| Formula | Symmetry | System | Theory | Result | expt. |
|---|---|---|---|---|---|
| In4TeS3 | Pm | - | r²SCAN | hole effective mass m_h* harmonically averaged over directions 0.722 m0; G_VRH 17.16 GPa; E_VRH 41.33 GPa; maximum phonon frequency at Γ (simulation cell) 317.5 cm-1; mixing enthalpy with respect to Pnnm InS and Pnnm InTe 29.88 meV atom⁻¹; ν (Hill average) 0.204 | - |
| strontium aluminate | Fd-3m | - | BLYP | electron band mass 0.36 m0 | - |
| orthorhombic lanthanum indate | Pnma | - | PET-MAD-S 1.6 (machine-learned potential) | atomic volume 14 Å3/atom | volume 13.97 Å³/atom (295 K, diffraction) |
| Sc4Ir3 | R-3m | - | BEEF-vdW | density of states within about 0.2 eV of the Fermi energy 0.589 states/eV per atom | - |
| KAuH2 | R-3m | - | PBEsol | hole effective mass m_h* harmonically averaged over directions 0.740 m0; G_VRH 3.42 GPa; E_VRH 9.42 GPa; C11 15.83 GPa; C12 9.51 GPa | - |
| CaAs2 | Cmcm | - | HLE17 | calculated band gap E_g 0.0 eV | - |
| Ga4GeAs2Se | I-42m | - | GW (G0W0@HSE06) | calculated band gap E_g 1.6 eV | - |
| Zr3SSe5 | P3m1 | +2% biaxial strain in the (0001) plane, other dimensions held | r2SCAN+D3(BJ) | strain-induced change in total energy 8.883 meV atom⁻¹; average of the two in-plane principal stresses (tension taken as positive) 2.725 GPa | - |